First-principles data

When WTi3CN3 (space group P3m1) (+1% strain applied along the [11-20] axis) is calculated with DFT-PBE, the near-Fermi-level density of states (DOS, window half-width ≈ 0.2 eV) is 0.671 states/eV per atom, the strain energy Es is 1.408 meV atom⁻¹ and the uniaxial normal stress (compression negative) is 4.382 GPa.
When In5NP2As2 (space group R3m) is calculated with PET-OMAD-S (machine-learned potential), the formation energy per atom is -0.04 eV/atom.
When ordered Ba0.75Sr0.25O (space group Pm-3m) (+1.5% strain applied along the [001] axis) is calculated with HSE06@PBE, the calculated smallest direct gap is 3.591 eV.
We ran HSE06@PBE on Sr2YInTe5 (space group P21) (same cell size and shape as Ba2YInTe5) and found that its calculated bandgap energy is 1.36 eV.
We ran PW91 on RbFe2Bi2 (space group I4/mmm) (spins alternating (100) planes) and found that its near-Fermi-level density of states (DOS, window half-width ≈ 0.4 eV) is 0.807 states/eV per atom and its maximum local spin moment is 2.610 μ_B.
We ran MACE-MPA-0 (machine-learned potential) on AuAg3In2 (space group P-6m2) (+2.4% biaxial strain in the (0001) plane) and found that its mean atomic volume is 20.4 Å³ per atom.
When rock-salt ZrN (space group Fm-3m) (under biaxial strain of +1.5% in the (001) plane) is calculated with DFT-r2SCAN, the lowest ω_opt(Γ) (< 0 if imaginary) is 446.5 cm^-1.
When W2GeSiO8 (space group I-4) is calculated with SevenNet-l3i5 (machine-learned potential), the G_VRH is 67.78 GPa, the isotropic Young's modulus in the Voigt–Reuss–Hill (VRH) scheme is 186.0 GPa, the c11 is 372.2 GPa, the c12 is 231.6 GPa, the c13 is 168.1 GPa and the c33 is 323.4 GPa.
When HgZn2SeTe2 (space group P3m1) (under biaxial strain of -2.4% in the (0001) plane) is calculated with PBEsol0, the calculated bandgap energy is 0.56 eV.
When fcc W is calculated with EAM (force field), the mean atomic volume is 17.5 Å³ per atom. In the lab, W (Im-3m) shows a volume of 15.85 Å³/atom (298 K, diffraction).
When Pb2GaVO6 (space group P4/mmm) is calculated with DFT-PBE, the calculated density is 8.642 g/cc, the mean distance to the closest neighbouring atom is 2.071 Å, the unit-cell parameter a is 3.915 Å, the lattice parameter c is 7.912 Å and the ⟨d⟩ from the V site to its 6 NNs is 1.921 Å.
We ran optB88-vdW on Au2Ag3In5Ga2 (space group Cm) (remark: doubtful: it includes the strain energy of another functional's geometry) and found that its formation energy per atom is 0.03 eV/atom.
We ran DFT-r2SCAN on WMoN2 (space group P3m1) and found that its mean atomic volume is 10.1 Å³ per atom.
We ran PBEsol+U on Pb3SnTi2O9 (space group P4mm) and found that its electron band mass is 0.49 m₀.
We ran HSE06@PBE on Pb3SnS4 (space group P4mm) and found that its calculated smallest direct gap is 1.088 eV.
When Mg2PCl (space group R3m) is calculated with PBE+D3(BJ), the formation energy per atom is -0.87 eV/atom.
When Ga3As2Sb (space group I-4m2) is calculated with DFT-PBEsol, the mean atomic volume is 24.6 Å³ per atom.
We ran DFT-PBEsol on Ru3PtNi3Ge4 (space group P3m1) (under biaxial strain of -0.75% in the (0001) plane) and found that its mean atomic volume is 13.6 Å³ per atom.
When Hf3ZrSi4S4 (space group I4mm) (+1.6% biaxial strain in the (100) plane, other dimensions held) is calculated with CHGNet 0.3.0+D3(BJ) (machine-learned potential), the strain energy Es is 9.428 meV atom⁻¹ and the mean in-plane stress σ∥ (positive = tensile) is 4.874 GPa.
When InCu3O2 (space group Cmme) is calculated with DFT (LDA) (remark: doubtful: it relaxed to a cell whose proportions differ from the given one's by over 8%), the formation energy per atom is -0.51 eV/atom.
We ran DFT-PBEsol on Y6ScGaN8 (space group P2/m) (under biaxial strain of -2.4% in the (001) plane) and found that its strain energy Es is 19.56 meV atom⁻¹ and its mean in-plane stress σ∥ (positive = tensile) is -10.06 GPa.
When TlBiSSe (space group P4/mmm) is calculated with DFT-PBE (remark: doubtful), the near-Fermi-level density of states (DOS, window half-width ≈ 0.2 eV) is 0.411 states/eV per atom and the avg. Fermi velocity vF is 4.261 10⁵ m/s.
We ran revPBE on a 2D form of SnPbSSe and found that its electron band mass is 0.17 m₀.
When ScBN2 (space group P3m1) is calculated with DFT-PBE, the mean atomic volume is 10.3 Å³ per atom.